At the DFT (PBEsol) level, a 2D sheet of BiSbSnTe4 shows a calculated largest eigenvalue gap in the neighborhood of the Fermi level of 0.607 eV and a calculated highest occupied to lowest unoccupied eigenvalue gap of 0.607 eV.
According to DFT (r2SCAN), a neutral Se vacancy (site 2 of 2) in KBiSe2 (R3m) (28-atom cell) has a calculated largest eigenvalue gap in the neighborhood of the Fermi level of 1.076 eV and a calculated highest occupied to lowest unoccupied eigenvalue gap of 1.076 eV. In experiments on undoped KBiSe2 (R-3m), the band gap is 1.09 eV (powder, diffuse reflectance).